Within harmonic transition-state theory on rev-vdW-DF2, the reaction Ru(C6H6)(chd)* → Ru(cyclo[CH2CHCHCHCHCH])(C6H6)* + H* on Ru(0001) precovered with 7.5 H per nm² (1.59 nm² cell, chd: 1,3-cyclohexadiene) (remark: this method missed its lab check on clean surfaces' barriers; any barrier to entering the layer is left out; may be too fast, as any rise to the separated fragments isn't counted) is found to have a log₁₀ of the reaction probability per gas-surface collision at 300 °C, without blocking by the layer of -0.7. an adlayer of CH3O on Si-terminated tetragonal WSi2(112) (1.24 nm² cell) was studied in RPBE//rev-vdW-DF2 (remark: not checked against measurements; the surface itself rearranges; at best metastable in rev-vdW-DF2; may be far too high, as forms that rebuild the surface were set aside), where its integral formation energy per adsorbate at 12.9 nm⁻² coverage, vs. CH<sub>4</sub>(g), H<sub>2</sub>O(g) and H<sub>2</sub>(g) equals 1.91 eV. Within r²SCAN-D4//ωB97X-D3(BJ), the gas-phase bond fission of CuHCl yielding CuCl + H (remark: not checked against measurements; the double hybrid and the other functionals disagree) is found to have an energy required to break the bond at T = 0 K of 1.71 eV. The reaction OH* + Si(nBu)(OH)3 → C4H11O3Si* + H2O (Si(nBu)(OH)3 = butyltrihydroxysilane) on amorphous Al<sub>2</sub>O<sub>3</sub> film surface with an areal OH density of 7.2/nm² (1.11 nm² cell, gas at 10 Pa) was studied in transition-state theory on r²SCAN+rVV10 (remark: this method missed its lab check on sticking probabilities; one patch of a glass that a learned potential made; the slab has a lower form; with estimated vibrations), where its Arrhenius activation energy at 250 °C, relative to the adsorbed state equals 0.45 eV, its log10(ν / s⁻¹) of the reaction out of the adsorbed state at 250 °C equals 13.8, its log10 k<sub>fwd</sub> (k<sub>fwd</sub> in s⁻¹, adsorbed reactant) at 250 °C equals 9.4, its log10 of the reverse rate constant in s⁻¹ at 250 °C equals 13.0 and its log10 γ (γ = reaction probability per collision) at 250 °C equals -0.1. Fe on Hf's site in HfZrO4 [Pc] (polar orthorhombic phase, Hf and Zr in alternate (001) planes, charge -1, spin 5/2, about C1 symmetry, nucleus: Fe with 6 O at 1.97 to 2.23 Å, part of the defect and with the most spin) was studied in DD-PBE0 on HSE06 geometries (remark: transition-metal guests' couplings missed their lab check; the orbital term is left out, and may be large), where its ⁵⁷Fe isotropic HFC constant equals -20.2 MHz and its axial component T of the ⁵⁷Fe hyperfine tensor (A∥ = a<sub>iso</sub> + 2T) equals -0.09 MHz. a single interstitial Ag atom in a-Ta<sub>4</sub>N<sub>5</sub> (relaxed from the largest voids, mean over sites) was studied in r²SCAN (remark: not checked against measurements; a learned potential made the glass; the glass settled further at some sites), where its heat of solution relative to bulk Ag equals 1.29 eV. Within LDA, antipolar orthorhombic (Pbca) ZrO2 with Al on 6.25% of the cation sites and compensating vacancies on 1.56% of the O sites (clamped to the polar phase's (001) plane at +2% biaxial strain, in its own lowest orientation, one quasi-random Zr30Al2O63 cell) (remark: not checked against measurements) is found to have a shortest pseudocubic lattice parameter of 4.891 Å, an intermediate pseudocubic lattice parameter of 5.100 Å and a largest pseudocubic lattice parameter of 5.293 Å. Within PBE0-D3(BJ)/SMD//B3LYP-D4, acidic Si–N hydrolysis (cluster: Si(OH)<sub>3</sub>-N(CH<sub>3</sub>)<sub>2</sub>, model for: SiCN, etchant: aq. H<sub>3</sub>O⁺) (3 further explicit waters, etchant at 1 mol/L, associative path) (remark: this method missed its lab check; ωB97M-V's Si-N barriers are far below those from measured etch rates) is found to have a ΔG‡(25 °C, largest rise from reactants or any earlier minimum) of 32.5 kJ mol⁻¹ and a log10 of the pseudo-first-order Eyring rate constant per bond in s⁻¹ at 25 °C and 1 mol/L etchant of 7.1. Within r²SCAN+rVV10 in VASP, N<sub>2</sub> on fluorinated β-phase Ga<sub>2</sub>O<sub>3</sub>(010) with terminal and bridging F densities of 2.9 and 8.7 nm⁻² (coverage 0.73 per nm², intact) (remark: not checked against measurements; the surface is metastable, as it has a lower form) is found to have an adsorption energy, defined as E(adsorbate/surface) − E(surface) − E(free adsorbate) of -0.43 eV. Within LAK on r²SCAN geometries, an O atom (neighbours Ga at 1.87 Å (which has 4 O), Ga at 1.92 Å (4 O), Ga at 2.12 Å (5 O); 3.95 Å from the defect) at an O vacancy (charge +2; the missing O was bonded to 1 In and 2 Ga; nearest metals Ga at 2.4 Å, In at 2.5 Å, Ga at 2.9 Å, Ga at 2.9 Å and Ga at 3.3 Å) in amorphous In-Ga-Zn oxide (In:Ga:Zn = 1:4:1) (remark: such values missed their lab check; a learned potential made the glass) is found to have a NQCC C_Q for ¹⁷O of 4.30 MHz and an asymmetry η<sub>Q</sub> of the quadrupole coupling tensor of 0.73. Within transition-state theory on rev-vdW-DF2//r²SCAN+rVV10, the reaction O-H* + Ru(EtCp)2 → O-Ru(EtCp)* + EtCpH (Ru(EtCp)2 = bis(ethylcyclopentadienyl)ruthenium) on amorphous MoO<sub>3</sub>, OH coverage 4.1 nm⁻² (native MoOx model) (1.46 nm² cell, gas at 10 Pa) (remark: this method missed its lab check on sticking probabilities; an electron probably moves on adsorption; its electronic state is in doubt; one patch of a glass that a learned potential made; the adsorbed molecule is an ion) is found to have a log10 of the net turnover frequency in s⁻¹ at 150 °C, neglecting competing reactions of -3.0, a log10 of the net turnover frequency in s⁻¹ at 250 °C, neglecting competing reactions of -2.2, a log10 of the net turnover frequency in s⁻¹ at 350 °C, neglecting competing reactions of -2.0 and a log10 of the net turnover frequency in s⁻¹ at 450 °C, neglecting competing reactions of -1.9. Within HSE, Co at an interstitial site (Co<sub>i</sub>) in monoclinic hafnium dioxide (charge +2, spin 1/2, about Ci symmetry, nucleus: Hf with 7 O at 2.05 to 2.23 Å and 1 Co at 2.53 Å, 2.53 Å from the atom with the most spin, mean of 2 alike) is found to have a Voronoi atomic spin population ρ of -0.004 electrons and an integrated d spin density inside the atomic PAW sphere of -0.003 electrons. the second transition state in the aqueous oxidation of the Si-Ge bond of Si(GeH3)(OH)2-GeH3 (a cluster model of SiGe) by HOCl (3 further explicit waters, etchant at 1 mol/L, multistep oxidation; at this point: Ge-O forms, Si-Ge breaks and O-Cl breaks) was studied in B3LYP-D4/C-PCM, where its Si–Ge distance to the leaving group equals 2.479 Å and its magnitude of the imaginary wavenumber equals 259 cm⁻¹. Within GGA-PBEsol, the band of the O-H stretch of OH bonded to Hf (the 2nd highest in wavenumber of 3 such; one mode per cell) at the reacting site before the step Hf-O-H* + SiCl4 → Hf-O-SiCl3* + HCl (earlier: HfCl4 binds at O-H and loses Cl as HCl, then H2O replaces the grafted group's Cl with OH, releasing HCl (three times)) on α-cristobalite SiO2(101) with 4.9 single silanols per nm² (1.6 nm² cell) is found to have a mean length of the bonds involved in the stretch of 0.969 Å. Within r²SCAN+rVV10 + harmonic transition-state theory on rescaled rev-vdW-DF2 geometries and vibrations, migration of atomic nitrogen into the Al-terminated (001) face of θ-phase CuAl<sub>2</sub> (the most weakly bound atom of an adsorbed layer of 5.5 N atoms/nm² (4 per cell), with the others left on the surface, from its most stable site up to 2.15 Å deep to that 2.15 to 4.3 Å deep) (remark: not checked against measurements; a whole plane shifted sideways, so it may depend on the slab's size) is found to have a log₁₀ rate constant (s⁻¹) at 200 °C of 2.9, a log₁₀ rate constant (s⁻¹) at 300 °C of 4.7 and a log₁₀ rate constant (s⁻¹) at 400 °C of 6.0. Within PBEsol on HSE06 geometries, the model's 80 Si atoms bonded to four Si in the Si in a stack of La-doped HfO2/SiO2 on Si(001) (remark: atoms' shifts narrowly missed their lab check; one small model of the interface; the frozen core made Si's shifts 12% too large in test molecules) is found to have a mean initial-state Si 2p binding energy shift relative to the average in the Si interior of -0.05 eV, a min ΔE<sub>B</sub>(Si 2p, initial state) relative to the Si interior mean of -0.51 eV and a Si 2p ΔBE_max (initial state, vs. Si-interior mean) of 0.17 eV. Au single atom on freestanding graphene with a V<sub>6</sub> hole (one C6 ring removed) edged by 6 substitutional O atoms was studied in HSE06+rVV10 on r²SCAN+rVV10 geometries (remark: the same calculation in r2SCAN+rVV10 missed its lab check; the saddle is unconfirmed), where its energy at the top of the pass-through barrier, relative to the atom far from the sheet equals 0.05 eV and its transition-state energy for passing through the sheet, relative to an adatom on the pristine sheet equals 0.36 eV. D019 Ir<sub>3</sub>Mo was studied in RPBE + Boltzmann transport (remark: the same calculation in r2SCAN missed its lab check), where its ρ<sub>ph</sub> along the a axis at 673 K equals 37.8 μΩ·cm, its phonon-limited electrical resistivity along c at 673 K equals 36.4 μΩ·cm and its orientationally averaged phonon-limited resistivity at 673 K equals 37.3 μΩ·cm. Within transition-state theory on r²SCAN+rVV10 with rev-vdW-DF2's prefactor, a single iridium adatom on the clean (001) face of tetragonal W<sub>2</sub>N isostructural with β-Mo<sub>2</sub>N (remark: this method missed its lab check on barriers; the adatom is metastable, as it's lower once it enters or rearranges the surface; the slab's magnetism may be an artefact; the surface is metastable, as it has a lower form) is found to have a per-path rate constant for hopping in the direction with the second-lowest barrier at 25 °C of 1.7e-13 s⁻¹, a per-path rate constant for hopping in the direction with the second-lowest barrier at 100 °C of 1.6e-08 s⁻¹, a per-path rate constant for hopping in the direction with the second-lowest barrier at 250 °C of 0.0072 s⁻¹ and a per-path rate constant for hopping in the direction with the second-lowest barrier at 400 °C of 10 s⁻¹. Within harmonic transition-state theory on RPBE//rev-vdW-DF2, the reaction Hacac* → acac* + H* on Al/Ir-terminated IrAl(110) (Hacac: acetylacetone (enol), acac: acetylacetonate) is found to have a log₁₀(k_−1/s⁻¹), reverse step, per site with θ = 1 for each reacting adsorbate, T = 300 °C of 4.3 and a log10 of the reaction probability per gas-surface collision at 300 °C of -11.3. Within PBE0-D3(BJ)//ωB97X-D3(BJ), the gas-phase dissociative ionization e⁻ + Pd(hfac) → Pd⁺ + hfac + 2 e⁻ (hfac: hexafluoroacetylacetonato) (remark: not checked against measurements) is found to have a 0 K thermochemical threshold energy of 11.31 eV. Within RPBE, lithium tantalate [R3c] (LiNbO3-type structure, in uniaxial strain normal to (11-20), lateral lattice held) is found to have a σ<sub>true</sub> (tension, ε = 9%) of 7.47 GPa, a σ<sub>true</sub> (tension, ε = 10.7%) of 7.49 GPa, a σ<sub>true</sub> (tension, ε = 12%) of 7.45 GPa, a σ<sub>true</sub> (tension, ε = 13.5%) of 7.34 GPa and a σ<sub>true</sub> (tension, ε = 15%) of 7.09 GPa. Within B2GP-PLYP-D3(BJ)//ωB97X-D3(BJ), the gas-phase dissociative ionization e⁻ + Hf(NMe2)4 → Hf(NMe2)3⁺ + NMe2 + 2 e⁻ (remark: not checked against measurements) is found to have a 0 K thermochemical threshold energy of 9.36 eV. Within r²SCAN+rVV10, H2Se adsorbed on Si(100)-(2×1), with one OH and one H on each dimer, and every OH on the same side of the row (coverage 0.85 per nm², intact) (remark: not checked against measurements) is found to have an adsorption energy, defined as E(adsorbate/surface) − E(surface) − E(free adsorbate) of -0.39 eV. wurtzite GaN doped with 41.7% Sc on the cation sites (stress-free, one quasi-random Ga28Sc20N48 cell) was studied in GGA-PBEsol (remark: not checked against measurements), where its κ<sub>⊥</sub> (static, perpendicular to c, fixed strain) equals 11.49 and its ε<sub>∥</sub>(0) for E ∥ c at fixed strain equals 14.56. Within r²SCAN, CsCl-type AlOs is found to have a cell parameter a of 2.998 Å. In experiments on it, a = 3.001 Å. Li on the Zn site adjacent to Mg on the Zn site (Li<sub>Zn</sub>–Mg<sub>Zn</sub>) in IGZO [P2/m] (Ga and Zn ordered in rows, charge -1, atom: Li with 5 O at 1.95 to 2.45 Å, part of the defect) was studied in r²SCAN ΔSCF (remark: such values missed their lab check, which had only other elements), where its Li 1s BE shift referenced to the lithium-on-zinc defect with charge -1 equals 0.03 eV, its initial-state contribution to the Li 1s core-level shift relative to substitutional Li on the Zn site in charge state -1 equals 0.03 eV and its final-state contribution to the Li 1s core-level shift relative to Li on the Zn site in charge state -1 equals 0.00 eV. A vacant Si site (Va<sub>Si</sub>) in 3C-silicon carbide [F-43m] (net spin 1 μB at charge +1 and 0 μB at charge 0) was studied in HISS + one-dimensional multiphonon theory with HSE06 coupling (remark: the same atoms are lower as another defect; may be a broken-symmetry spin state; the spin is unsure; such values missed their lab check badly, and real capture can be far faster), where its hole capture cross-section σ<sub>p</sub> at 300 K via direct multiphonon emission, defect charge q = 0 before capture equals 5.6e-15 cm². the gas-phase reaction Li(dmamp) → Li + dmamp (dmamp: 1-dimethylamino-2-methyl-2-propoxo) was studied in ωB97M(2)//PBE0-D3(BJ) (remark: not checked against measurements), where its enthalpy of bond dissociation at 298 K equals 412.3 kJ mol⁻¹. Within ωB97M(2)//PBE0-D3(BJ), the gas-phase reaction Si2Cl6 → SiCl3 + SiCl3 is found to have an enthalpy of bond dissociation at 298 K of 325.5 kJ mol⁻¹. Within rev-vdW-DF2, Rh(cyclo[CH2CH2CHCHCH2CHCHCH])Cp adsorbed on Rh(111) (remark: this method missed its lab check; a bond is so stretched that an adsorbate may be little more than its pieces) is found to have a formation energy, ΔE<sub>form</sub>, using solid Rh, CH<sub>4</sub> gas and H<sub>2</sub> gas as references of 11.35 eV. Within r²SCAN-D4//PBE0-D3(BJ), the gas-phase reaction SnCl4 + H2O → SnCl3(OH) + HCl (remark: not checked against measurements) is found to have a reaction enthalpy at 298 K of 52.4 kJ mol⁻¹.